MgSO4·H2O (C2/c): calculated and measured properties

### Bulk modulus
| source | value | notes |
|---|---|---|
| r²SCAN | 57.9 GPa | calculated |
| HSE06 | 54 GPa | calculated |
| r2SCAN+rVV10 | 62 GPa | calculated |
| experiment | 48.1 GPa | high-pressure XRD |

### Formation energy
| source | value | notes |
|---|---|---|
| HSE06+D3 | -1.792 eV/atom | calculated |
| SevenNet-l3i5 (machine-learned potential) | -1.668 eV/atom | calculated |
| r2SCAN+rVV10 | -1.841 eV/atom | calculated |
| PBEsol | -1.768 eV/atom | calculated |
| PBE | -1.654 eV/atom | calculated |
| r²SCAN | -1.797 eV/atom | calculated |
| HSE06 | -1.741 eV/atom | calculated |
| experiment | -1602.1 kJ/mol for MgSO4(H2O), or -1.845 eV/atom | formation enthalpy, kieserite, 298 K |
| experiment | -380.4 kcal/mol for MgSO4(H2O), or -1.833 eV/atom | formation enthalpy, 298 K |

### Volume
| source | value | notes |
|---|---|---|
| HSE06+D3 | 9.68 Å³/atom | calculated |
| r²SCAN | 9.88 Å³/atom | calculated |
| PBEsol | 9.934 Å³/atom | calculated |
| SevenNet-l3i5 (machine-learned potential) | 10.28 Å³/atom | calculated |
| HSE06 | 10.07 Å³/atom | calculated |
| PBE | 10.39 Å³/atom | calculated |
| the RPA on the volume (on r2SCAN's orbitals) | 9.87 Å³/atom | calculated |
| r2SCAN+rVV10 | 9.68 Å³/atom | calculated |
| experiment | 9.88 Å³/atom | diffraction |